DFT results

When the (110) surface of MnFeNi (I4mm) (3.5 Å film) is calculated with MEAM (force field) (remark: not the ground state), the surface formation energy is 1.9 J m-2.
We ran PBEsol on the (101̄0) facet of lithium nitride (Li₃N) (#191) (12.5 Å thick film) and found that its average distance from each atom to its closest neighbor is 2.005 angstrom, its film thickness (nucleus to nucleus) is 11.50 angstrom and its smallest interatomic separation is 1.925 angstrom.
We ran PET-OMAD-S (machine-learned potential) on a neutral Hf-on-Zr antisite defect in ordered Hf₀.₇₅Zr₀.₂₅C (#47) (32-atom cell, chemical potentials of the pure elements) and found that its E_f is -0.2 eV.
We ran LDA on WSn₃S₈ (#166) (remark: doubtful: it includes the strain energy of another functional's geometry) and found that its E_f is -0.5 eV per atom.
We ran r²SCAN on actinium oxychloride (AcOCl) (#129) and found that its static εr is 13.
When ordered TiGe₀.₅Si₁.₅ (#3) is calculated with PBE, the average DOS within approximately ±0.4 eV of the Fermi level is 0.348 states/eV per atom.
We ran PBEsol on a neutral Ga-on-Mg antisite defect in Mg₂GaAl₃O₈ (#166) (28 atoms/cell) (remark: doubtful) and found that its total magnetization of the cell is 0.152 μB and its maximum local spin moment is 0.019 μB.
We ran PBE on columbite-type tin dioxide and found that its volume is 12 Å³ per atom. In experiments on SnO2 (P42/mnm), the volume is 11.92 Å³/atom (diffraction).